| formula | space group | system | theory | remark | result | expt. |
|---|---|---|---|---|---|---|
| monoclinic BiSbSeTe2 | C2/m | 2D form, 2-layer slab | PBE+rVV10L | - | EA 4.52 eV | - |
| orthorhombic InGaAl3As5 | Imm2 | - | PBEsol+D3(BJ) | - | theoretical minimum direct band gap 1.024 eV | - |
| tetragonal WMoGe2Si2 | P4mm | neutral vacant tungsten site, supercell size: 24 atoms | optB88-vdW | - | density of states within about 0.4 eV of the Fermi energy 0.245 states/eV per atom | - |
| tetragonal SrCaHfZrO6 | I-4 | - | PBE | - | enthalpy of formation -3.33 eV atom⁻¹ | - |
| cubic barium yttrium niobate (Ba2YNbO6) | Fm-3m | (110) facet, thickness t = 12.0 Å | HSE06@PBE | - | EA 2.47 eV | - |
| orthorhombic platinum monosilicide | - | (100) facet, thickness t = 5.6 Å | PBEsol | - | surface energy per unit area 1.73 J m-2 | - |
| CaZnF4 | Cmmm | (010) surface, 3.5 Å film | vdW-DF-cx | - | VBM depth below vacuum 6.44 eV | - |
| ZnSiO3 | C2/m | - | PBEsol | - | mean atomic volume 9.2 Å3/atom | ZnSiO3 (C2/c): volume 11.05 Å³/atom (diffraction) |
| hexagonal SrCaMg4 | P63mc | - | PBEsol | doubtful | density of states within about 0.4 eV of the Fermi energy 0.749 states/eV per atom | - |
| monoclinic ZrTi3O8 | P2 | nitrogen dopant on an oxygen site (site 3 of 4), 1/16 substitution | B3LYP | doubtful | theoretical width of the largest electronic gap close to EF 2.603 eV | - |
| FeCoGaAl | P4mm | Si substituting for Ga, 1 in 8 | PBE | doubtful | M_tot per cell 2.133 μB | - |
| hexagonal LiPt2Sn | P63/mmc | (10-10) facet, thickness t = 11.7 Å | PBE | doubtful | density of states within about 0.2 eV of the Fermi energy 0.478 states/eV per atom | - |